First-principles data

Calculations on the (100) surface of monoclinic Ti3CN2 (space group C2/m) (9.0 Å thick) with r²SCAN yield a density of states within about 0.2 eV of the Fermi level of 0.412 states/eV per atom.
Calculations on the (100) surface of Ge5Si (space group Imm2) (4.0 Å film, hydrogen-capped) with DFT-LDA yield an electron affinity of 2.5 eV.
Calculations on Ta4NbMo3C6 (space group Pm) with r²SCAN yield an energy of formation of -0.5 eV per atom.
With PET-OMAD-S (machine-learned potential), we obtain for a substitutional Te impurity at the Sb site in rhombohedral InAlPSb (space group R3m) (1 in every 7 substituted) a substitution energy of -0.5 eV.
Calculations on Mo3WO8 (space group P-6m2) with revPBE yield a calculated band gap of 0.5 eV.
With r²SCAN+rVV10, we obtain for monoclinic GeBiSbTe4 (space group Pm) a calculated smallest direct gap of 0.297 eV. Measurements on GeBiSbTe4 (trigonal, R-3m) find a band gap of 0.2 eV.
With PBE+D3(BJ), we obtain for monoclinic In3Ga3Se2Te4 (space group Cm) an energy of formation of -0.3 eV per atom.
With HSE06@PBE, we obtain for the (100) surface of orthorhombic In2AlP2Sb (space group Imm2) (4.2 Å thick) an electron affinity of 3.4 eV.
Calculations on trigonal Ga2Al2N3As (space group P3m1) with r²SCAN yield a density of states within about 0.4 eV of the Fermi level of 0.110 states/eV per atom.
Calculations on a 2D form of orthorhombic tin monoselenide (space group Pnma) (1 layer thick) with r²SCAN (remark: doubtful: it includes the strain energy of another functional's geometry) yield an energy of formation of -0.4 eV per atom.
Calculations on the (010) surface of orthorhombic TaNbAsP (space group Imm2) (6.8 Å thick) with GGA-PBEsol yield a mean distance to the nearest neighbour of 2.500 Å, a distance between the film's outermost nuclei of 5.583 Å and a shortest distance between two atoms of 2.456 Å.
Calculations on a substitutional Ge impurity at the Bi site in alpha-LiBi (1 in every 16 substituted) with r²SCAN yield a substitution energy of 0.7 eV.
With optB88-vdW, we obtain for the (10-10) surface of wurtzite CdSe (space group P63mc) (7.5 Å film) an ionization potential of 5.9 eV. Experiment gives CdSe (P63mc) an ionisation energy of 6.62 eV (photoemission).
With r²SCAN, we obtain for a substitutional Si impurity at the As site (site 2 of 3) in monoclinic Ga5P2As3 (space group Cm) (1 in every 9 substituted) (remark: doubtful: it includes the strain energy of another functional's geometry) a substitution energy of 1.6 eV.
With DFT-LDA, we obtain for the (100) surface of orthorhombic CoPd (space group Pmmn) (9.2 Å thick) (remark: doubtful: it includes the strain energy of another functional's geometry) a surface energy of 2.5 J/m².
Calculations on orthorhombic Ti2NbCN2 (space group Imm2) with r²SCAN yield a calculated band gap of 0.0 eV.
With PBE+D4, we obtain for a neutral Al interstitial in trigonal In2GaAlO4 (space group P-3m1) (32-atom simulation cell, with respect to the elemental phases) (remark: doubtful: it includes the strain energy of another functional's geometry) a defect formation energy of 1.5 eV.
With r²SCAN, we obtain for a substitutional Cl impurity at the S site (site 2 of 3) in orthorhombic Sn2S3Se (space group Imm2) (1 in every 12 substituted) a substitution energy of -0.3 eV.
With SevenNet-l3i5 (machine-learned potential), we obtain for hexagonal CrNi3 (space group P-6m2) a volume of 11 Å³ per atom.
With rSCAN, we obtain for a neutral In vacancy (site 3 of 4) in trigonal In2GaN3 (space group P3m1) (supercell size: 36 atoms) (remark: doubtful) a net spin moment of the cell of 3 μB.
With GGA-PBEsol, we obtain for the (010) surface of orthorhombic FeTeS (space group Pmn2_1) (14.6 Å thick) (remark: doubtful: it includes the strain energy of another functional's geometry) a surface energy of 1.7 J/m².
With AM05, we obtain for rhombohedral InAlO3 (space group R3c) an energy of formation of -2.3 eV per atom.
With SevenNet-l3i5 (machine-learned potential), we obtain for a substitutional W impurity at the vanadium site in orthorhombic VMoB4 (space group Pmmm) (1 in every 4 substituted) a substitution energy of 1.7 eV.
With GGA-PBE, we obtain for the (100) surface of HfO2 (space group Pca21) (7.9 Å film) an ionization potential of 7.1 eV.
With GGA-PBEsol, we obtain for a (100) film of Mg2Ge3O8 (about 10 Å thick (on the ordered crystal's own axes)) a calculated band gap of 3.2 eV.
With DFT-LDA, we obtain for cubic diamond (carbon) a volume of 6 Å³ per atom. In experiments on it, the volume is 5.67 Å³/atom (diffraction).
Calculations on the (100) surface of δ′-Ti2N (space group I41/amd) (8.2 Å film) with AM05 (remark: doubtful: it includes the strain energy of another functional's geometry) yield a surface energy of 2.1 J/m².
With r²SCAN, we obtain for a substitutional S impurity at the N site in hexagonal ZrNbN2 (space group P-6m2) (1 in every 18 substituted) a substitution energy of 2.7 eV.
With PBEsol+D3(BJ), we obtain for the (11-20) surface of trigonal InAl2NP2 (space group P3m1) (7.5 Å thick) an electron affinity of 4.2 eV.
With r²SCAN+D3(BJ), we obtain for a 2D form of CdI2-type magnesium iodide (thickness of 2 layers) a mean distance to the nearest neighbour of 2.919 Å, a height between the outermost atoms of 10.25 Å and a mean spacing of the layers of 6.916 Å.
Calculations on a substitutional Cl impurity at the O site (next to 1 Se and 1 V) in monoclinic VSeO4 (space group P2_1/c) (3.12% Cl substitution) with GGA-PBEsol yield a net spin moment of the cell of 9 μB and a largest spin moment on one atom of 0.764 μB.
With GGA-PBEsol, we obtain for monoclinic WTeMo2O12 (space group Cm) (remark: doubtful: the cell and its end members may not have kept one structure) an energy of mixing from WMoO6 and TeMoO6 in the Cmm2 structure of -0.508 meV/atom.